DFT results

Q: What does r2SCAN give for Mg2CoIr5B2 [P4/mbm]?
A: The volume is 13 Å³ per atom.

Q: What does r²SCAN+rVV10 give for Cs2ZnTe [Fm-3m]?
A: The formation energy is -0.7 eV per atom.

Q: What does r2SCAN give for Ni3Zn [I4/mmm, no. 139]?
A: The density is 9.09 g/cm³, the energy above competing phases is 21 meV/atom, the cohesive energy is 3.94 eV/atom and the states at Fermi level is 0.75 per eV per atom.

Task: estimate the r²SCAN+rVV10 result for a (311)-oriented rock-salt silicon monotelluride surface.
Answer: surface energy 0.5 J/m²

Task: estimate the r²SCANh result for low-pressure magnesium boron nitride.
Answer: formation energy -1.0 eV per atom

Q: What does r2SCAN give for PuNi3-type ThFe3 [R-3m]?
A: The net magnetic moment is 1.6 μB per atom.
In experiments on it, the saturation moment per atom is 1.03 μB (PuNi3 type, 0 K).

Q: What does r2SCAN give for BaRh2Ge2 [P2_1/c, no. 14]?
A: The net magnetic moment is 0.0 μB per atom.

Q: What does PBEsol give for Nd2Ti3O8I2 [Pbcn, no. 60] (remark: 4f levels left out)?
A: The computed band gap is 1.8 eV.

Task: estimate the r2SCAN result for a (100)-oriented calcium selenite surface [P2_1/c, no. 14].
Answer: ionization potential 6.3 eV

Task: estimate the r2SCAN result for ThCr2Si2-type YIr2Si2.
Answer: net magnetic moment 0.0 μB per atom

Q: What does r2SCAN give for NiAu7 [Fm-3m]?
A: The computed band gap is 0.0 eV.

Q: What does r2SCAN give for SrPdIn3 [I4mm, no. 107]?
A: The formation energy is -0.6 eV per atom.

Q: What does PBEsol+DMFT at 600 K give for Sr2Nb5O9 [P4/mmm]?
A: The magnetic ions' share of the states at the poorer edge of the gap by DMFT, taken as 0 if there is no gap or a wide band sets it is 0.00 %.

Task: estimate the diffusion Monte Carlo on cohesion (with LDA's fixed nodes) result for Ba2CaP2 [P2_1/c, no. 14].
Answer: cohesive energy by diffusion Monte Carlo 3.74 eV per atom

Task: estimate the r2SCAN result for ThFeAl4 [Pmma, no. 51].
Answer: density 6.22 g/cm³, energy above competing phases 26 meV/atom, cohesive energy 4.54 eV/atom and states at Fermi level 0.19 per eV per atom

Q: What does r²SCAN+rVV10 give for BeSiP2 [I-42d, no. 122]?
A: The net magnetic moment is 0.0 μB per atom.

Q: What does PBEsol+DMFT at 600 K with a fixed double counting, paramagnetic give for Zr2TiC2 [C2/m, no. 12]?
A: The paramagnet's gap by DMFT is 0.0 eV, the mass enhancement by DMFT is 1.10, the electronic heat capacity coefficient γ by DMFT, per formula unit is 5.4 mJ/(mol K²), the largest instantaneous local moment along one axis by DMFT is 1.54 μB and the paramagnet's largest lasting local moment along one axis by DMFT is 0.10 μB.

Q: What does r²SCAN+rVV10 give for Li3P11 [R3]?
A: The formation energy is -0.2 eV per atom.

Q: What does r²SCAN+rVV10 give for Ge2SeS [P-1, no. 2]?
A: The shear modulus is 21 GPa and the Young's modulus is 52 GPa.

Task: estimate the HSE06 result for SrMg5P4 [P-3m1].
Answer: computed least direct gap 2.68 eV and computed band gap with spin-orbit coupling 1.88 eV

Q: What does r2SCAN give for Mn7Co [Im-3m, no. 229]?
A: The bulk modulus is 89 GPa.

Q: What does the RPA on formation and cohesion (on r²SCAN's orbitals) give for BaSiTeO6 [P312, no. 149]?
A: The cohesive energy by the RPA is 4.92 eV per atom and the formation energy by the RPA is -2.34 eV per atom.

Task: estimate the r2SCAN result for ScPd2Sn2 [Pmmn, no. 59].
Answer: density 8.10 g/cm³, energy above competing phases 12 meV/atom, cohesive energy 4.45 eV/atom and states at Fermi level 0.33 per eV per atom

Task: estimate the r2SCAN result for the (01-15) surface of Y4GeS3 [R-3m].
Answer: work function 3.2 eV

Q: What does derived from VASP (r²SCAN) and from the RPA on formation and cohesion (on r²SCAN's orbitals) give for CaNi2SiP [I4mm, no. 107]?
A: The excess of the RPA's formation energy over the functional's is 0.113 eV per atom.

Q: What does r²SCAN+U give for CsCrF4 [P-62m, no. 189]?
A: The computed least direct gap is 3.27 eV.

Task: estimate the r2SCAN result for Ni2Pd3 [C2/c, no. 15].
Answer: formation energy 0.0 eV per atom

Task: estimate the r²SCAN+DMFT at 600 K with a fixed double counting result for NdNiC2 [Amm2, no. 38] (double counting: fixed, bands: r2scan, kelvin: 600) (remark: 4f levels left out).
Answer: magnetic ions' share of the states at the poorer edge of the gap by DMFT, taken as 0 if there is no gap or a wide band sets it 0.00 %

Q: What does r2SCAN give for hexagonal yttrium manganite [P6_3cm, no. 185] (remark: the magnetic order is undecided)?
A: The largest atomic moment is 3.17 μB, the magnetisation is 0.25 T and the lead of parallel spins over the best other order is -39 meV per magnetic atom.
Experiment gives it an ordered moment of 3.5 μB (hexagonal YMnO3 type, for Mn, neutron diffraction). Experiment gives YMnO3 (hexagonal, P63cm) a saturation moment per atom of 0.04 μB (in a saturating field, average per Mn over oxygen-deficient strained film on Al2O3 with coexisting ferromagnetic and antiferromagnetic regions, SQUID magnetometry).

Q: What does r2SCAN give for monoclinic gadolinium niobate?
A: The computed band gap is 4.1 eV.
Experimentally, it has a band gap of 4.93 eV (monoclinic fergusonite, powder, UV-vis diffuse reflectance).

Q: What does diffusion Monte Carlo on cohesion (with LDA's fixed nodes, against r²SCAN+rVV10) give for SbAsTe3 [C2/m]?
A: The correction by diffusion Monte Carlo to the cohesive energy is -0.15 eV per atom.

Q: What does r2SCAN give for a (101)-oriented ScHf4NbSi4 surface [Pm, no. 6]?
A: The surface energy is 2.3 J/m².